{"compound": "WMo", "space_group": "Fd-3m", "method": "DFT-PBEsol", "density of states within about 0.2 eV of the Fermi energy [states/eV per atom]": 0.551, "GH [GPa]": 142.3, "aggregate Young's modulus Y (VRH) [GPa]": 369.0, "elastic tensor component C11 [GPa]": 524.8, "elastic tensor component C12 [GPa]": 191.1, "elastic tensor component C44 [GPa]": 127.9}
{"compound": "MnIr2Sn4", "space_group": "R-3m", "method": "DFT-HSE06", "remark": "not the ground state; doubtful: it relaxed to a cell whose proportions differ from the given one's by over 8%", "magnetic moment per atom [μB/atom]": 0.58}
{"compound": "WMo3N4", "space_group": "C2/m", "method": "SevenNet-0 (machine-learned potential)", "atomic volume [Å³ per atom]": 10.2}
{"compound": "CdHgZn2Te4", "space_group": "Pm", "system": "+2.4% biaxial strain in the (001) plane, other dimensions held", "method": "DFT-r2SCAN", "remark": "doubtful: two programs disagree under PBEsol", "strain energy Es [meV/atom]": 10.91}
{"compound": "CsK2RhO2", "space_group": "I4/mmm", "system": "+2% biaxial strain in the (001) plane", "method": "DFT-r2SCAN", "max. atomic spin moment ms [Bohr magnetons]": 1.397, "strain energy Es [meV/atom]": 2.591, "direction-averaged in-plane stress σip (positive for tension) [GPa]": 0.984}
{"compound": "Ti2Co3Zn", "space_group": "P-3m1", "method": "SevenNet-0 (machine-learned potential)", "atomic volume [Å³ per atom]": 12.6}
{"compound": "MgAg2ZrSe4", "space_group": "I-4", "system": "on the lattice of MgAg2TiSe4", "method": "PET-OMat-S (machine-learned potential)", "bulk elastic modulus [GPa]": 57}
{"compound": "MnPtSi2", "space_group": "P21", "system": "spins ferromagnetic", "method": "BEEF-vdW", "magnetic moment per atom [μB/atom]": 0.27}
{"compound": "Hf3TiSe8", "space_group": "R-3m", "method": "BEEF-vdW", "strong-absorption onset (α = 10 μm⁻¹) [eV]": 1.240, "R at 589 nm [%]": 37.98, "refractive index at 589 nm": 2.656, "extinction coefficient at 589 nm": 1.940, "refractive index at 193 nm": 1.965, "extinction coefficient at 193 nm": 1.833}
{"compound": "Ti4ZrC2Se", "space_group": "P-6m2", "method": "PET-MAD-S 1.6 (machine-learned potential)", "minimum optical phonon frequency ω_min at the Γ point (imaginary modes negative) [cm-1]": 38.18}
{"compound": "LaZnAl", "space_group": "P6_3mc", "method": "DFT-HSE06", "remark": "doubtful: the average over energy may be far from the value at the Fermi level itself, and can even change the other way", "density of states within about 0.2 eV of the Fermi energy [states/eV per atom]": 0.110}
{"compound": "K4Au2PBi", "space_group": "Amm2", "system": "-1% uniaxial strain along [100]", "method": "DFT-HSE06", "lattice parameter a [Å]": 6.596, "unit-cell edge length b [Å]": 10.34, "c-axis length [Å]": 7.666, "mass density [g cm⁻³]": 5.020, "mean nearest-neighbor separation [Å]": 2.954, "minimum first-shell distance around K [Å]": 3.423}
{"compound": "Mg3Y4Sn", "space_group": "R-3m", "method": "DFT (LDA)", "density of states within about 0.2 eV of the Fermi energy [states/eV per atom]": 0.805}
{"compound": "HfSnS2Te2", "space_group": "P-3m1", "system": "-1% biaxial strain in the (0001) plane", "method": "rev-vdW-DF2", "atomic volume [Å³ per atom]": 25.7}
{"compound": "NaMn3O6", "space_group": "C2/m", "method": "CHGNet 0.3.0 (machine-learned potential)", "remark": "without LO-TO splitting", "highest Γ-point phonon frequency [cm-1]": 701}
{"compound": "tetragonal BaTiO3", "space_group": "P4mm", "system": "-1.2% uniaxial strain along [110]", "measured": "unstrained BaTiO3 (P4mm): volume = 12.86 Å³/atom (diffraction)", "method": "DFT (LDA)", "atomic volume [Å³ per atom]": 12.3}
{"compound": "In3TiSn2N2", "space_group": "P3m1", "method": "PET-OMat-S (machine-learned potential)", "E_f [eV per atom]": -0.12}
{"compound": "Ta4AlW5", "space_group": "P4/mmm", "system": "+2.4% biaxial strain in the (100) plane, other dimensions held", "method": "MS1", "density of states within about 0.2 eV of the Fermi energy [states/eV per atom]": 0.768}
{"compound": "SnGe3P4", "space_group": "C2/m", "method": "HSE06+D3(BJ)", "calculated energy gap [eV]": 0.26}
{"compound": "Pd3Sn7", "space_group": "Im-3m", "method": "DFT-PBEsol", "remark": "doubtful", "density of states within about 0.4 eV of the Fermi energy [states/eV per atom]": 0.512}
{"compound": "Sn4PtS10", "space_group": "C2/m", "method": "optB88-vdW", "calculated minimum direct band gap [eV]": 1.532}
{"compound": "YAlCO", "space_group": "R-3m", "system": "-2.4% uniaxial strain along [11-20]", "method": "DFT-HSE06", "calculated energy gap [eV]": 1.11}
{"compound": "Cd2Zn3S3Te2", "space_group": "R3m", "method": "DFT-HSE06", "calculated energy gap [eV]": 1.27}
{"compound": "Hf4Si2GeZn", "space_group": "P-6m2", "method": "WC", "density of states within about 0.2 eV of the Fermi energy [states/eV per atom]": 0.553}